Q: What does DFT-LDA give for the (010) surface of TaFeP (Pnma) (3.5 Å film) (remark: doubtful)?
A: The work function is 4.8 eV.

Task: estimate the DFT (PBEsol) result for a two-dimensional crystal of Ge2HSi2 (Br-terminated in place of the outermost H).
Answer: electron affinity 5.0 eV

Q: What does rev-vdW-DF2 give for the (100) surface of HfPtGe2 (Pmn21) (7.7 Å film) (remark: doubtful: it includes the strain energy of another functional's geometry)?
A: The surface energy is 1.6 J/m2.

Task: estimate the HSE03 result for a tin dopant on a silicon site (SnSi) in orthorhombic barium orthosilicate (1/4 substitution).
Answer: calculated widest gap near the Fermi level 4.916 eV and calculated gap between filled and empty levels 4.916 eV

Task: estimate the r2SCAN+D3(BJ) result for the (11-20) surface plane of AlAsB2P2 (P3m1, trigonal) (3.5 Å thick) (remark: doubtful: it includes the strain energy of another functional's geometry).
Answer: surface energy 0.9 J/m2

Task: estimate the DFT (PBEsol) result for a neutral oxygen vacancy (VO) (site 3 of 3) in tantalum(V) oxide (Pbam, orthorhombic) (28-atom supercell).
Answer: mean outward shift of the defect site's first shell of neighbours -0.231 Å and largest shift of a host atom 0.480 Å

Task: estimate the revPBE result for the (010) surface plane of lithium silver chloride (Li2AgCl3) (Immm, orthorhombic) (5.2 Å thick) (remark: doubtful: it includes the strain energy of another functional's geometry).
Answer: surface energy 0.0 J/m2

Measurements on CoSi (P213) find a work function of 4.87 eV (polycrystal).
Task: estimate the DFT (PBEsol) result for the (001) surface of B20 CoSi (P213) (4.4 Å film).
Answer: work function 4.7 eV

Task: estimate the DFT (PBE) result for the (110) surface plane of TaVRu2 intermetallic (P4/mmm, tetragonal) (8.3 Å thick) (remark: doubtful: it includes the strain energy of another functional's geometry).
Answer: surface energy 2.6 J/m2

Task: estimate the DFT-LDA result for a two-dimensional crystal of yttrium monochloride (R-3m, rhombohedral) (1 layer thick).
Answer: density of states within about 0.2 eV of the Fermi level 1.556 states/eV per atom

Q: What does DFT (r2SCAN) give for the (010) surface plane of Al2GeO7Si (Cm, monoclinic) (11.8 Å thick)?
A: The ionization energy is 7.4 eV.

Q: What does SevenNet-l3i5 (machine-learned potential) give for AsAu3S3 (R3c, rhombohedral)?
A: The volume is 23 Å³/atom.

Q: What does HSE06@PBE give for the (001) surface plane of scheelite-type lead(II) tungstate (11.6 Å thick) (remark: doubtful: the step to a band edge, which was taken from another method's bands, may not hold here)?
A: The electron affinity is 3.6 eV.

Q: What does DFT (PBE) give for an oxygen dopant on a nitrogen site (ON) (site 2 of 3) in hafnium zirconium titanium nitride (HfZrTiN3) (C2, monoclinic) (1/15 substitution)?
A: The lattice constant a is 5.490 Å, the lattice constant b is 9.520 Å, the lattice constant c is 3.177 Å, the mean distance from the doped site to its 6 nearest neighbours is 2.335 Å and the change in volume per atom is 0.292 %.

Task: estimate the DFT (PBE) result for the (100) surface of YTaO4 (I-4m2) (6.0 Å film).
Answer: mean distance to the nearest neighbour 1.984 Å, distance between the film's outermost nuclei 5.348 Å and shortest distance between two atoms 1.848 Å

Q: What does DFT (PBE) give for yttrium antimonide (Immm, orthorhombic)?
A: The density of states within about 0.4 eV of the Fermi level is 0.166 states/eV per atom, the Drude plasma energy (mean over directions) is 2.524 eV and the resistivity times mean free path, ρλ (mean over directions) is 55.96 10⁻¹⁶ Ω m².

Q: What does PBE+D3(BJ) give for a chlorine dopant on a selenium site (ClSe) in SSeTi (P3m1, trigonal) (1/9 substitution)?
A: The substitution energy is -0.9 eV.

When MgFe2O4 (spinel, Fd-3m) is measured, the ordered moment is 3.89 μB (for Fe, Fe3+ on tetrahedral A site, 14 mol% Mg on A sites, neutron diffraction).
Task: estimate the HSE03 result for MgFe2O4 (Imma).
Answer: calculated widest gap near the Fermi level 2.509 eV, calculated gap between filled and empty levels 2.509 eV and largest spin moment on one atom 4.209 μB

Q: What does PBE0@PBE give for a sheet of HfSSe (Cm) (2 layers)?
A: The calculated band gap is 2.1 eV.

Task: estimate the DFT (PBEsol) result for the (111) surface plane of L12 MnNi3 (Pm-3m, cubic) (4.0 Å thick).
Answer: mean distance to the nearest neighbour 2.417 Å, distance between the film's outermost nuclei 2.229 Å and shortest distance between two atoms 2.394 Å

Task: estimate the DFT (PBEsol) result for a neutral Nb vacancy in YNbSi4 (Amm2) (30-atom cell, from the pure elements).
Answer: defect formation energy 2.8 eV

In experiments on InGaZnO4 (R-3m), the band gap is 3.27 eV (powder, optical gap).
Q: What does HSE06@PBE give for IGZO (R3m, rhombohedral)?
A: The calculated widest gap near the Fermi level is 2.851 eV and the calculated gap between filled and empty levels is 2.851 eV.

Q: What does DFT (PBEsol) give for Pt3Au2Ag intermetallic (Amm2, orthorhombic)?
A: The lattice constant a is 4.762 Å, the lattice constant b is 2.772 Å, the lattice constant c is 14.43 Å, the density is 18.95 g/cm³, the mean distance to the nearest neighbour is 2.767 Å and the shortest distance between two atoms is 2.764 Å.

Task: estimate the DFT (PBE) result for the (001) surface of MnP-type NiSi (Pnma) (5.6 Å film).
Answer: surface energy 1.8 J/m2

Task: estimate the DFT (r2SCAN) result for the (11-20) surface plane of H-phase AlNTi2 (7.5 Å thick).
Answer: density of states within about 0.2 eV of the Fermi level 0.602 states/eV per atom

Task: estimate the DFT (PBEsol) result for the (100) surface plane of CN4Si2 (Aea2, orthorhombic) (8.3 Å thick).
Answer: mean distance to the nearest neighbour 1.478 Å, distance between the film's outermost nuclei 6.791 Å and shortest distance between two atoms 1.199 Å

Q: What does MACE-MPA-0+D3(BJ) (machine-learned potential) give for PbSb2O6-type CaSb2O6 (P-31m)?
A: The energy of formation is -2.2 eV/atom.

Task: estimate the DFT (PBE) result for an antimony dopant on a titanium site (SbTi) (site 1 of 2) in lanthanum titanium tantalum oxide (LaTi2TaO8) (I-4m2, tetragonal) (1/6 substitution).
Answer: calculated widest gap near the Fermi level 1.080 eV and calculated gap between filled and empty levels 0.000 eV

Task: estimate the PW91 result for the (010) surface plane of vanadium-gallium (Cmmm, orthorhombic) (6.2 Å thick).
Answer: work function 4.2 eV

Task: estimate the DFT (PBEsol) result for a neutral H interstitial in chalcopyrite LiInTe2 (I-42d) (32-atom cell).
Answer: largest shift of a host atom 0.440 Å

Q: What does DFT (PBEsol) give for a (101) film of TiO2 (about 10 Å thick, with Se for the outermost O)?
A: The electron affinity is 5.5 eV.

Q: What does MACE-MPA-0 (machine-learned potential) give for the (110) surface plane of CsCl-type InRh (Pm-3m, cubic) (9.0 Å thick)?
A: The surface energy is 1.1 J/m2.